First-principles data

## CuAl2Si (P63/mmc)
GGA-PBEsol results
remark: without LO-TO splitting
top zone-centre optical mode: 324 cm⁻¹

## orthorhombic AuAgIn3Sn (#25), P = 3 GPa
PET-MAD-S 1.6 (machine-learned potential) results
lowest ω_opt(Γ) (< 0 if imaginary): 41.15 cm⁻¹

## Gd3AlC (Pm-3m), -1.2% biaxial strain in the (001) plane
HSE06 results
density of states within about 0.2 eV of the Fermi energy: 0.296 states/eV per atom
degree of spin polarisation around EF: -25.81 %
maximum local spin moment: 7.033 μB
E_strain: 4.179 meV/atom
direction-averaged in-plane stress σip (positive for tension): -2.354 GPa

## rhombohedral Sr3W2O9 (#166)
r²SCAN results
conduction-band effective mass: 0.79 m_0

## Mg2SnGeAs4 (I-4)
mTASK results
theoretical minimum direct band gap: 1.968 eV

## trigonal ordered CdPbS0.5Te1.5 (#156)
HSE06 results
mean atomic volume: 38.1 Å^3/atom

## cubic Cu3Ti (#225)
PET-OMat-S (machine-learned potential) results
ΔEf: -0.07 eV/atom

## rhombohedral Pb4SnSTe4 (#166), -1% equibiaxial strain in (10-10)
r2SCAN+rVV10 results
mean atomic volume: 31.6 Å^3/atom

## rhombohedral GaMg2Ge (#160)
LDA results
mean atomic volume: 20.9 Å^3/atom

## trigonal TiMnTe4 (#164), shear strain of +2.25% between the [11-20] and [0001] directions
HSE06 results
net spin moment: 0.52 Bohr magnetons per atom

## rhombohedral BS
r2SCAN+rVV10 results
density: 2.602 g/cm3
mean NN distance: 1.823 Å
lattice parameter along the a axis: 3.049 Å
lattice parameter c: 20.39 Å
⟨d⟩ from the B site to its 4 NNs: 1.885 Å
observed: a = 3.059, c = 20.371 Å (rhombohedral r-BS, hexagonal setting, powder X-ray diffraction)

## LaCaNiCu (Amm2)
GGA-PBEsol results
longitudinal wave velocity of the polycrystalline aggregate: 3.713 km/s
S-wave velocity of the polycrystalline material: 1.896 km/s
θD from elastic constants: 224.9 K

## cubic C (#227), shear strain of +2.25% between the [001] and [110] directions
HISS results
lowest ω_opt(Γ) (< 0 if imaginary): 1403 cm⁻¹

## orthorhombic ScGe (#62)
HSE06 results
density of states within about 0.2 eV of the Fermi energy: 0.350 states/eV per atom

## tetragonal GaNbO4 (#82)
GGA-PBEsol results
εs: 4.3

## rhombohedral Sc2SbTe (#166)
r²SCAN results
lowest ω_opt(Γ) (< 0 if imaginary): 114.1 cm⁻¹
basal-plane ρe-ph at 300 K: 23.69 uOhm cm
ρph(300 K) along c: 27.57 uOhm cm
λe-ph: 0.278
electron mean free path at 300 K: 7.057 nm